* hexagonal Mn$_3$Ge [#194], +2.4% biaxial strain in the (11-20) plane: PET-OMat-S (machine-learned potential) lowest optical-branch frequency at the BZ center (negative for an imaginary mode) 53.40 1/cm
* Cd3Hg3Se5Te [P3m1], -1.5% biaxial strain in the (10-10) plane, other dimensions held: HISS theoretical minimum direct energy gap 0.325 eV, energy difference ΔE with respect to the unstrained lattice 5.371 meV atom⁻¹, average in-plane normal stress (+ tensile, − compressive) -1.987 GPa
* L10 CuPd [#123]: RPA@r2SCAN ΔH$_f$ -0.15 eV per atom [experimental value: CuPd (Pm-3m): formation enthalpy = -25.3 kJ/mol]
* Zn2SnO4 [Cmmm]: PBE0 theoretical minimum direct energy gap 3.281 eV
* Mo$_5$VGe$_2$ [#115]: MACE-MPA-0 (machine-learned potential) K$_0$ 244 GPa
* GaAlNP [#1]: rVV10 highest Γ-point phonon frequency of the simulation cell 641.7 1/cm, alloy formation enthalpy from the R3m parent compounds Al$_2$NP and Ga$_2$NP -17.88 meV atom⁻¹
* In$_9$Mo$_2$Nb [#69]: DFT-r2SCAN volume per atom 20.3 Å3/atom
* CdBa$_2$H$_6$ [#225], on the lattice of Ba2MgH6: DFT-r2SCAN (remark: without LO-TO splitting) ω$_{max}$(Γ) 1250 1/cm
* Ge2SiN4 [Imma], -0.75% biaxial strain in the (001) plane: AK13 theoretical minimum direct energy gap 3.459 eV
* Ga$_3$AlBa$_2$O$_8$ [#1]: DFT-PBEsol ε$_s$ 11.8
* Al$_2$In$_5$P$_4$As$_3$ [#160]: DFT-PBEsol hole effective mass (harmonic mean over directions) 0.135 m₀, G$_{VRH}$ 32.67 GPa, Hill-averaged Young's modulus 84.18 GPa, C$_{11}$ 116.1 GPa, C$_{12}$ 44.20 GPa
* SrCO$_3$ [#160], -0.75% uniaxial strain along [0001]: SCAN volume per atom 12.6 Å3/atom [experimental value: unstrained SrCO3 (Pnma): volume = 12.84 Å³/atom (diffraction)]